Computed values

PET-OMat-S (machine-learned potential) gives Ta2NbCN2 [Pm] a lowest optical phonon at the zone centre (negative if imaginary) of 143.0 cm⁻¹. GGA-PBEsol predicts that RhCo [P-6m2, no. 187] (+3% (0001) biaxial strain) has a density of states within about 0.2 eV of the Fermi level of 1.209 states/eV per atom, a mean Fermi velocity of 3.288 10⁵ m/s, a spin polarisation near the Fermi level of -4.59 %, a largest spin moment on one atom of 1.964 μB, an energy relative to the unstrained cell of 32.40 meV/atom and a mean in-plane stress, positive in tension of 12.93 GPa. GGA-PBE predicts that InAlP2 [P-4m2, no. 115] (+0.5% (001) biaxial strain) has a lattice constant a of 4.064 Å, a lattice constant c of 5.701 Å, a density of 3.593 g/cm³, a mean distance to the nearest neighbour of 2.446 Å, a shortest distance from P to its first shell of neighbours of 2.408 Å and a longest distance from P to its first shell of neighbours of 2.560 Å. GGA-PBE predicts that ZnSiN2 (zinc silicon nitride) [P2_1/c, no. 14] (-1.5% (001) biaxial strain) (remark: doubtful) has a hole mass (harmonic mean over directions) of 1.807 m_e. PET-OMAD-S (machine-learned potential) gives beta1-divanadium hydride (+2% (001) biaxial strain) a volume of 9.5 Å³/atom. LDA gives PbZnSeTe [P3m1, no. 156] a volume of 30.1 Å³/atom. SCAN predicts that CuAlCl4 (cuprous aluminum chloride) [Cmmm, no. 65] (under 6 GPa pressure) has a volume of 18.2 Å³/atom. In the lab, CuAlCl4 (Pna21) at ambient pressure shows a volume of 25.06 Å³/atom (293 K, diffraction). HSE06@PBE gives HfZr3O8 [P-42m, no. 111] (-1% (001) biaxial strain) a calculated smallest direct gap of 6.349 eV. r²SCAN gives Si4GeC3 [P-43m, no. 215] (-2% strain applied along the [111] axis) a volume of 12.5 Å³/atom. LDA predicts that Mg2Br3I [P-6m2, no. 187] (remark: without LO-TO splitting) has a highest zone-center phonon of 298 cm-1. PBE+D3(BJ) predicts that tetradymite-type Sb2SeTe2 [R-3m] (+3% biaxial strain in the (0001) plane) has a volume of 30.5 Å³/atom. In experiments on unstrained Sb2SeTe2 (R-3m), the volume is 30.32 Å³/atom (302 K, diffraction). PBE+D3(BJ) predicts that HfPtS4 [P2/m, no. 10] (-1% (100) biaxial strain) has an energy relative to the unstrained cell of 2.006 meV/atom and a mean in-plane stress, positive in tension of -1.511 GPa. GGA-PBEsol predicts that CaAl2HfO6 [R32, no. 155] (under 3 GPa pressure) has a calculated smallest direct gap of 3.891 eV. SevenNet-l3i5 (machine-learned potential) gives CsAlSiO4 [P63] a shear modulus (Hill average) of 43.96 GPa, a Young's modulus (Hill average) of 108.3 GPa, an elastic constant C11 of 110.6 GPa, an elastic constant C12 of 33.34 GPa, an elastic constant C13 of 37.81 GPa and an elastic constant C33 of 182.2 GPa. GGA-PBE predicts that CdHgSe2 [P-4m2, no. 115] has a shear modulus (Hill average) of 14.33 GPa, a Young's modulus (Hill average) of 38.78 GPa, an elastic constant C11 of 68.00 GPa, an elastic constant C12 of 25.82 GPa, an elastic constant C13 of 38.65 GPa and an elastic constant C33 of 54.49 GPa. GGA-PBEsol predicts that a two-dimensional crystal of CoBr2 (cobalt dibromide) (at the lattice parameters of CoCl2) has a density of states within about 0.2 eV of the Fermi level of 1.762 states/eV per atom, a spin polarisation near the Fermi level of -76.57 % and a largest spin moment on one atom of 2.287 μB. GGA-PBEsol gives Co3Ag3Sb2 [P4mm, no. 99] a volume of 15.6 Å³/atom. optB88-vdW predicts that WNbS2Se2 [P3m1] has a density of states within about 0.2 eV of the Fermi level of 0.504 states/eV per atom, a shear modulus (Hill average) of 29.67 GPa, a Young's modulus (Hill average) of 75.00 GPa, an elastic constant C11 of 180.6 GPa, an elastic constant C12 of 52.60 GPa and an elastic constant C13 of 11.42 GPa. non-SCC DFTB (tight binding) predicts that alpha-quartz silicon dioxide (-0.8% (0001) biaxial strain) has a volume of 12.1 Å³/atom. In the lab, unstrained SiO2 (P3221) shows a volume of 12.55 Å³/atom (diffraction). PET-OMAD-S (machine-learned potential) gives Cs5NaSe3 [P-62m, no. 189] a volume of 43.8 Å³/atom. RPBE gives wurtzite gallium(III) arsenide (+1.5% (0001) biaxial strain) a volume of 25.1 Å³/atom. When unstrained GaAs (F-43m) is measured, the volume is 22.59 Å³/atom (diffraction). GGA-PBEsol gives Zr3Se2S4 [P-1] (-0.5% biaxial strain in the (001) plane) a calculated band gap of 0.55 eV. r²SCAN gives PbMoO5 [Amm2] (remark: doubtful: it includes the strain energy of another functional's geometry) a formation energy of -1.44 eV/atom. r²SCAN predicts that orthorhombic barium plumbate (+1% [100] uniaxial strain, lateral dimensions fixed) (remark: doubtful) has a hole mass (harmonic mean over directions) of 0.638 m_e. PBE+D3 predicts that In2GaAlO6 [R3, no. 146] (remark: doubtful: it includes the strain energy of another functional's geometry) has a formation energy of -1.96 eV/atom. MACE-MPA-0 (machine-learned potential) predicts that CuNb2MoCo8 [P-4m2, no. 115] has a volume of 12.3 Å³/atom. HSE predicts that Hf2ZrVO8 [Cmmm, no. 65] (under biaxial strain of -3.6% in the (001) plane, other dimensions fixed) has a magnetic moment of 0.08 μB/atom. SCAN predicts that PbSrZr2O6 [P4/mmm] has a calculated smallest direct gap of 3.420 eV. PET-OMat-S (machine-learned potential) gives Ni4SiGe3 [Cm] (-2.4% uniaxial strain along [100]) an energy relative to the unstrained cell of 3.363 meV/atom and a uniaxial stress, positive in tension of -3.415 GPa. LDA+SOC predicts that Ga4C [P-43m, no. 215] (under 2 GPa pressure) has a density of states within about 0.2 eV of the Fermi level of 0.313 states/eV per atom. GGA-PBE gives Hf3Ge2 [P4/mbm, no. 127] a density of states within about 0.2 eV of the Fermi level of 0.695 states/eV per atom. GGA-PBE predicts that Hf3Mn8Al [R3m, no. 160] has a lattice constant a of 4.862 Å and a lattice constant c of 23.93 Å.